rock-salt SnTe (Fm-3m) was studied in DFT-r2SCAN (remark: doubtful: the gap is so narrow that the bands may be crossed or inverted), where its theoretical band gap E_g equals 0.1 eV. As measured, it has a band gap of 0.3 eV (NaCl type).
Sn3S4Se2 (Cm, monoclinic) ((001) plane strained biaxially by -2.25%) was studied in HSE06@PBE, where its theoretical band gap E_g equals 1.5 eV.
Within PET-MAD-S 1.6 (machine-learned potential), HfTa2Nb3C6 (Cm, monoclinic) ((100) plane strained biaxially by +3%) is found to have a ΔE vs. the undeformed cell of 27.11 meV atom⁻¹ and a mean in-plane normal stress in the tension-positive convention of 13.21 GPa.
barium metatitanate (C2221, orthorhombic) was studied in DFT-PBE, where its effective mass of electrons equals 0.84 m_0. Experiment gives BaTiO3 (phase not stated) an electron mass of 10 m_e (smallest effective mass, slightly oxygen-deficient).
Within DFT-PBE, Sc2TaNbO8 (P2, monoclinic) is found to have an effective mass of electrons of 2.00 m_0.
Within HSEsol, Al5InGa2Sb2As6 (Pm, monoclinic) (+2% uniaxial deformation along [010], cell otherwise fixed) is found to have a theoretical band gap E_g of 1.3 eV.
Within revPBE, Ba2ZrNbO6 (P4/mmm, tetragonal) (uniaxially strained by -4.5% along [001]) is found to have an atomic volume of 15 Å³ per atom.
Within DFT-r2SCAN, TaMoIr2 (P4/mmm, tetragonal) (remark: doubtful: it includes the strain energy of another functional's geometry) is found to have a ΔH_f of -0.5 eV per atom.
Within PBE0+D3(BJ)-ATM, ZrPtSi (Pnma, orthorhombic) ((001) plane strained biaxially by +3%) is found to have a theoretical band gap E_g of 0.0 eV.
Within LDA+SOC, ordered Ga0.5Al0.5 (R-3m, rhombohedral) ((0001) plane strained biaxially by -3%) is found to have an electronic DOS in a window of about ±0.2 eV centered on the Fermi energy of 0.402 states/eV per atom.
Within DFT-PBE, NbW3CrN5 (P3m1, trigonal) is found to have a net magnetic moment μ of 0.1 Bohr magnetons per atom.
A two-dimensional structure of Bi2SeTe2 was studied in PET-OMat-S (machine-learned potential), where its lowest optical phonon frequency at Γ (imaginary shown as negative) equals 34.24 cm-1.
Within revPBE, a two-dimensional structure of NbWS2Se2 (biaxially strained in plane by -1.6%) is found to have an electronic DOS in a window of about ±0.2 eV centered on the Fermi energy of 0.546 states/eV per atom.
Cu2Nb3S6Te (Amm2, orthorhombic) was studied in DFT-PBEsol, where its electronic DOS in a window of about ±0.4 eV centered on the Fermi energy equals 0.433 states/eV per atom.
Within DFT-r2SCAN, ScPO4 (I-4) is found to have an atomic volume of 22 Å³ per atom. As measured, ScPO4 (I41/amd) has a volume of 10.43 Å³/atom (diffraction).
Within DFT-r2SCAN, a two-dimensional structure of copper tungsten sulfide is found to have a theoretical band gap E_g of 1.8 eV.
ordered SnS1.5Se0.5 (P3m1, trigonal) was studied in GW (G0W0@PBE), where its theoretical band gap E_g equals 1.2 eV.
CaPbSn2O6 (P4mm, tetragonal) (using the CaPbTi2O6 cell parameters) was studied in DFT-PBEsol (remark: doubtful), where its hole effective mass (harmonic mean over directions) equals 0.962 m_0.
Within DFT-PBEsol, a two-dimensional structure of GaAlO3 (remark: doubtful) is found to have an E_vac − E_VBM of 8.5 eV.
BaPd2PSb (P4mm, tetragonal) ((001) plane strained biaxially by +2%, remaining dimensions unchanged) was studied in MACE-MPA-0 (machine-learned potential), where its ΔE vs. the undeformed cell equals 7.208 meV atom⁻¹ and its mean in-plane normal stress in the tension-positive convention equals 2.320 GPa.
Within DFT-PBE, AgB4Ge (Pmmm, orthorhombic) is found to have a calculated density of 5.844 g/cm³, an average nearest-neighbor distance of 2.042 angstrom, a lattice parameter a of 3.039 angstrom, a cell parameter along the b axis of 3.903 angstrom, a c of 5.360 angstrom and an average distance from the Ag site to its 12 nearest neighbors of 2.631 angstrom.
Hf5CN4 (R-3m, rhombohedral) was studied in DFT-PBE, where its atomic volume equals 12 Å³ per atom.
Within rigid-ion Morse (force field), Ba2TiSnO6 (P4/mmm, tetragonal) (+2.4% uniaxial deformation along [001], cell otherwise fixed) is found to have a ΔE vs. the undeformed cell of 5.461 meV atom⁻¹ and a stress along the uniaxial loading direction (positive for tension) of 5.218 GPa.
A two-dimensional structure of SrHfTe6 was studied in revPBE, where its electronic DOS in a window of about ±0.2 eV centered on the Fermi energy equals 0.360 states/eV per atom.
Within DFT-PBE, GeSi4C5 (Cm) is found to have a calculated density of 3.760 g/cm³, an average nearest-neighbor distance of 1.901 angstrom, a lattice parameter a of 10.38 angstrom, a cell parameter along the b axis of 3.128 angstrom, a c of 7.663 angstrom and a ∠(a, c) of the conventional cell of 119.5 °.
Within SevenNet-l3i5 (machine-learned potential), ordered Mg0.6Zn0.4O (R-3m, rhombohedral) (uniaxially strained by -3% along [0001]) is found to have a ΔE vs. the undeformed cell of 6.598 meV atom⁻¹ and a stress along the uniaxial loading direction (positive for tension) of -7.022 GPa.
Within DFT-PBE, In2TeS (Fmmm) (remark: doubtful: it includes the strain energy of another functional's geometry) is found to have a ΔH_f of -0.3 eV per atom.
Mg4TiSiO8 (F-43m, cubic) was studied in DFT-PBEsol, where its atomic volume equals 10 Å³ per atom.
Within DFT-PBEsol, cubic Laves phase yttrium dialuminide is found to have an electronic DOS in a window of about ±0.2 eV centered on the Fermi energy of 0.598 states/eV per atom.
Within DFT-PBE, CoNiSi4 (R-3m, rhombohedral) (uniaxially strained by -0.8% along [0001]) is found to have an atomic volume of 13 Å³ per atom.
Within DFT-PBEsol, La2Au4CdGe (R-3m, rhombohedral) ((10-10) plane strained biaxially by +2.4%) is found to have an atomic volume of 23 Å³ per atom.
Within DFT-PBE, ErCo6Ni6B6 (R-3m) is found to have an atomic volume of 10 Å³ per atom.